1. eta′-Cu6Sn5: BEEF-vdW a-axis length 11.257 Å, cell length b 7.449 Å, lattice parameter c 10.066 Å, ∠(a, c) 98.73 deg; vs measured: a = 11.022, b = 7.282, c = 9.827 Å (on the paper's own axes)